DFT results

| Crystal | Space group | System | experiment | Method | Remark | Result |
|---|---|---|---|---|---|---|
| CoNiCuAl2 | P3m1, No. 156 | (11-20) surface, 5.9 Å film | - | vdW-DF2 | - | work function φ 4.49 eV |
| Mg2Pt6B | P4/mmm, No. 123 | V_Pt⁰ (14-fold site), 36-atom cell | - | r2SCAN | - | average outward movement of the atoms coordinating the defect site -0.259 Å; maximum displacement of a host atom from its unrelaxed position 0.259 Å |
| Y4ScSe7 | Cm | neutral Y vacancy (site 2 of 4), 36-atom cell | - | HSE12s | - | near-Fermi-level density of states (DOS, window half-width ≈ 0.4 eV) 0.001 states/eV per atom |
| Sc2AsSb | P4/mmm | Se substituting for As, 1 in 8 | - | r2SCAN | - | unit-cell parameter a 4.025 Å; length of lattice vector c 5.700 Å; avg. dopant–NN distance (6 neighbors) 2.919 Å; relative change in mean atomic volume 0.071 % |
| trichromium silicide | Pm-3n, No. 223 | - | - | BEEF-vdW | - | near-Fermi-level density of states (DOS, window half-width ≈ 0.4 eV) 0.702 states/eV per atom |
| Ba4SrCa3Bi4 | I-42m, No. 121 | - | - | r2SCAN | - | average volume per atom 40.4 Å^3/atom |
| ZrMoN2 | Pnma, No. 62 | C_N (next to 3 Mo and 3 Zr), 1 in 16 | - | PBEsol | - | ΔE_sub 1.23 eV |
| sodium bismuthide | P-3c1, No. 165 | (0001) surface, 14.4 Å film | Na3Bi (monolayer (single triple layer), (001) oriented, P63/mmc): band gap = 0.44 eV (monolayer, film, 5 K, scanning tunnelling spectroscopy) | LDA | doubtful: the gap is so narrow that the bands may be crossed or inverted | calculated band gap Eg 0.04 eV |
| VMoIr6 | P-6m2, No. 187 | Vac_Ir⁰ (site 1 of 2), 24-atom cell | - | r2SCAN | - | near-Fermi-level density of states (DOS, window half-width ≈ 0.4 eV) 0.544 states/eV per atom |
| α-Zn3P2 | P42/nmc | Te substituting for Zn (site 2 of 3), 1 in 24 | - | HSE06 | - | unit-cell parameter a 8.081 Å; length of lattice vector c 11.76 Å; avg. dopant–NN distance (4 neighbors) 2.641 Å; relative change in mean atomic volume 2.467 % |
| Sn4PtS10 | C2/m | - | - | rev-vdW-DF2 | - | ΔEf -0.52 eV atom⁻¹ |
| HCoO2 | R-3m | (10-10) surface, 5.8 Å film | - | PBEsol | - | calculated band gap Eg 0.00 eV |
| AgInSe2O8 | C2/m, No. 12 | F_O (site 2 of 3), 1 in 32 | - | r2SCAN | - | calculated largest Eg near the Fermi energy 1.332 eV; calculated occupied-unoccupied gap 0.346 eV |
| Ta6Nb5 | C2/m, No. 12 | - | - | HSE06 | - | near-Fermi-level density of states (DOS, window half-width ≈ 0.4 eV) 1.122 states/eV per atom |
| Ni3PdCu | Cmcm, No. 63 | - | - | EAM (force field) | - | bulk elastic modulus 140 GPa |
| CsZnI3 | C2/m, No. 12 | - | - | PBEsol | - | unit-cell parameter a 12.79 Å; lattice parameter b 10.74 Å; length of lattice vector c 6.178 Å; D_calc 4.531 g/cm^3; mean NN distance 2.841 Å; β (conventional cell) 92.22 degrees |
| MgAu14Al | P4/mmm, No. 123 | - | - | PBEsol | - | near-Fermi-level density of states (DOS, window half-width ≈ 0.4 eV) 0.320 states/eV per atom |
| Ga2Al2N3As | Cm, No. 8 | - | - | r²SCAN+SOC | - | near-Fermi-level density of states (DOS, window half-width ≈ 0.4 eV) 0.040 states/eV per atom |
| M-type LuTaO4 | C2/c | Nb substituting for Lu, 1 in 4 | - | LAK | - | calculated largest Eg near the Fermi energy 2.898 eV; calculated occupied-unoccupied gap 1.097 eV |
| manganese mononitride | I4/mmm, No. 139 | O_N, 1 in 16 | - | PBEsol | - | ΔE_sub -1.86 eV |
| Ir2MnTe6 | - | (010) film, about 8 Å thick (on the ordered crystal's own axes), with Ru for the outermost Ir | - | PBEsol | - | net magnetization 0.26 μ_B/atom |
| Cu2HfSSe2 | C2/m | (001) surface, 19.9 Å film | - | HISS | - | E_vac − E_CBM 3.52 eV |
| TaNiCu | P-6m2 | (11-20) surface, 4.1 Å film | - | PBEsol+DMFT | - | calculated band gap Eg 0.00 eV |
| Cu3BiSe4 | Pmn2_1, No. 31 | (110) surface, 10.4 Å film | - | r2SCAN | - | mean NN distance 2.390 Å; film thickness measured between the outermost atomic centers 9.914 Å; min. internuclear distance 2.280 Å |
| MgZn2Se2Te | Imm2 | (100) surface, 8.3 Å film | - | HISS | - | IP 6.63 eV |
| PdZnF6 | R-3, No. 148 | (11-20) surface, 5.0 Å film | - | r²SCAN+D3(BJ) | - | E_vac − E_CBM 7.19 eV |
| MgNbGa2 | P4/mmm, No. 123 | Cd_Mg, 1 in 8 | - | PET-OMat-S (machine-learned potential) | - | ΔE_sub 0.54 eV |
| ZrRuAu2 | P4/mmm, No. 123 | V_Ru⁰, 32-atom cell, from the pure elements | - | r2SCAN | - | defect formation energy 1.39 eV |
| Ga5AlSb6 | Pm, No. 6 | Te_Sb (site 5 of 6), 1 in 12 | - | PBEsol | doubtful | ΔE_sub 0.16 eV |
| Ti5RhPd4 | P4/mmm, No. 123 | Hf_Ti (site 3 of 3), 1 in 20 | - | PBEsol | - | ΔE_sub 0.09 eV |
| Y3Au3Ag3In2Ga | Imm2 | - | - | SOGGA | - | calculated band gap Eg 0.00 eV |
| 6H-barium ruthenate | - | - | - | BEEF-vdW | - | near-Fermi-level density of states (DOS, window half-width ≈ 0.4 eV) 0.677 states/eV per atom |